## Sm$_2$Ru$_3$Ge$_5$ (P4/mnc)
r2SCAN results
remark: 4f levels left out
calculated bandgap energy: 0.00 eV

## LaSc$_7$Al$_{24}$N$_{32}$ (Cmm2)
r2SCANh results
calculated bandgap energy: 3.63 eV

## CdSn$_2$As$_2$ (I4$_1$/amd)
HSE06 with spin-orbit coupling results
calculated bandgap energy: 0.00 eV

## ZnWN$_2$ (P6$_3$mc)
HSE06 results
calculated bandgap energy: 0.41 eV

## LiGaSe2 (I-42d)
HSE06 results
calculated bandgap energy: 3.24 eV
experiment: band gap 3.3 eV (powder, diffuse reflectance)

## ZnAlAsSe (Pmm2)
G0W0 with spin-orbit coupling results
calculated bandgap energy: 2.21 eV

## Ag$_2$PbHgSe$_2$S$_2$ (C2)
HSE06 results
calculated bandgap energy: 0.10 eV

## Ga2GeSe (I-42d)
G0W0 with spin-orbit coupling results
calculated bandgap energy: 1.23 eV

## Ca$_2$ZnO$_3$ (C2/c)
HSE06 results
calculated bandgap energy: 4.30 eV

## KCuHfS3 (Cmcm)
HSE06 results
calculated bandgap energy: 1.64 eV
experiment: band gap 1.7 eV (powder, diffuse reflectance)

## Zn3P2S8 (P-4n2)
an optimally tuned hybrid with spin-orbit coupling results
calculated bandgap energy: 4.13 eV
experiment: band gap 3.12 eV (optical)

## Lu$_4$N$_2$S$_3$ (C2/m)
r2SCAN results
calculated bandgap energy: 1.72 eV

## Li$_2$CdIn (F-43m)
r2SCAN results
calculated bandgap energy: 0.00 eV

## pyroxene-type BiGaO$_3$
r2SCAN results
calculated bandgap energy: 2.40 eV

## LaWN3 (R3c)
HSE06 results
calculated bandgap energy: 2.08 eV
experiment: band gap 1.2 eV (powder)

## Cu$_2$SnSe$_2$S (Cmc2$_1$)
HSE06 results
calculated bandgap energy: 0.62 eV

## RhBe$_{16}$Sn$_{15}$As$_{32}$ (P2)
r2SCAN results
calculated bandgap energy: 0.11 eV

## V$_3$MoO$_6$ (Ia-3)
r2SCAN+U results
calculated bandgap energy: 0.72 eV

## Y$_6$Bi$_{17}$FeO$_{36}$ (P1)
HSE06 results
calculated bandgap energy: 3.26 eV

## CaAs2P (P-1)
HSE06 results
calculated bandgap energy: 0.00 eV

## La$_2$O$_2$(CO$_3$) (C2/c)
DD-r2SCANH with spin-orbit coupling results
calculated bandgap energy: 6.66 eV

## double perovskite Ca$_2$ScNbO$_6$
HSE06 results
calculated bandgap energy: 4.91 eV

## In3PS3 (Pmn21)
HSE06 results
calculated bandgap energy: 1.78 eV

## ordered Mg$_{0.8}$Hg$_{0.2}$Se (I-4m2)
DD-r2SCANH with spin-orbit coupling results
calculated bandgap energy: 2.86 eV